Simulation summary

1. MgBe2As2 (P-3m1): r2SCAN net moment 0.00 μB per atom
2. Ca3PbBr8 (P63mc): HSEsol energy of formation -1.92 eV per atom
3. L12 ZrAl<sub>3</sub>, (2 2 1) slab: r2SCAN+rVV10 surface energy 1.58 J/m²
4. NbRh<sub>3</sub>Al<sub>2</sub> (P4/mmm), (0 0 1) slab: RPA, on RPBE's structures adsorption energy of CO in the RPA -1.52 eV
5. Li<sub>2</sub>Mn<sub>2</sub>O<sub>3</sub> (R-3m): r2SCAN+U largest atomic moment 4.26 μB, magnetisation 0.00 T, lead of parallel spins over the best other order -43 meV per magnetic atom
6. Mn<sub>2</sub>FeGe (F-43m), (3 3 1) slab: r2SCAN surface energy 1.67 J/m²
7. CuGeAsSe (R3m): r2SCANh volume 21.6 Å³ per atom
8. CsAg<sub>2</sub>BiS<sub>3</sub> (P2<sub>1</sub>/c): r2SCAN density 5.73 g/cm³, energy above competing phases 5 meV/atom, cohesive energy 3.10 eV/atom
9. Li<sub>3</sub>InO<sub>3</sub> (P-31c): r2SCAN energy of formation -1.95 eV per atom
10. monoclinic Gd<sub>2</sub>O<sub>3</sub>: r2SCAN shear modulus 62 GPa, Young's modulus 162 GPa [experiment: shear modulus 58 GPa (monoclinic, polycrystal, 293 K, zero porosity, read from graph), Young's modulus 150.3 GPa (polycrystal, room-temperature moduli extrapolated linearly to zero porosity)]
11. Cu72Si23Bi (P-6m2): r2SCAN energy of formation -0.03 eV per atom
12. Hf2Ta2Rh (I4/mmm): r2SCAN surface energy of the lowest termination of the easiest face 1.72 J/m², work function of the lowest termination of the easiest face 3.48 eV
13. LiBi<sub>3</sub>Si<sub>2</sub>O<sub>9</sub> (P2<sub>1</sub>/c), neutral silicon vacancy (V<sub>Si</sub>), Si-rich growth conditions: r2SCAN defect formation energy 10.04 eV
14. PrCoAl<sub>4</sub> (Pmma): r2SCAN density 4.80 g/cm³, energy above competing phases 3 meV/atom, states at Fermi level 0.24 per eV per atom
15. ScPd<sub>6</sub>Bi (Fm-3m): r2SCAN volume 16.4 Å³ per atom
16. Bi2Al4O9 (Pbam): an optimally tuned hybrid with spin-orbit coupling theoretical band gap 4.93 eV
17. Ag<sub>16</sub>Cd<sub>7</sub>ZrSi<sub>8</sub>O<sub>32</sub> (P1): HSE06 theoretical band gap 0.00 eV
18. Ca2MnZrO6 (P21/c): r2SCAN+U energy of formation -3.12 eV per atom
19. Mg<sub>3</sub>Ir<sub>4</sub>Sn (Im-3m), elements: metals: r2SCAN energy of the cheapest swap of two unlike atoms 0.28 eV
20. Mn<sub>5</sub>B<sub>6</sub> (Cmmm): r2SCAN elongation of the equilibrium shape 1.02, flatness of the equilibrium shape 1.013, mean surface energy of the equilibrium shape 2.35 J/m², formation energy of a 5 nm particle -0.255 eV per atom
21. Tl6SnBr8 (Fm-3m), (111) surface: r2SCAN+rVV10 surface energy 0.22 J/m²
22. ordered GaSb<sub>0.5</sub>P<sub>0.5</sub> (P-4m2): r2SCAN+rVV10 share of the equilibrium shape on {001} 0.0 %
23. FeZrF<sub>6</sub> (P-1): r2SCAN+U theoretical least direct gap 3.24 eV
24. Ca<sub>2</sub>BiCrO<sub>6</sub> (Cmc2<sub>1</sub>), (0 1 0) slab: r2SCAN+rVV10 (remark: about 0.9 eV less on a face of like energy) semilocal electron affinity 4.42 eV, semilocal ionisation energy 4.88 eV